How well do first-principles methods describe Zr(IO3)4 (P4/n)?

Volume
- calculated, r2SCAN+rVV10: 15.18 Å³/atom
- lab: 15.47 Å³/atom (diffraction)

Density
- calculated, r2SCAN+rVV10: 5.09 g/cm³
- lab: 4.99 g/cm³ (single crystal, X-ray density, X-ray diffraction)
- lab: 5 g/cm³ (tetragonal, single crystal, 298 K)
- lab: 5.01 g/cm³ (single crystal, direct density measurement)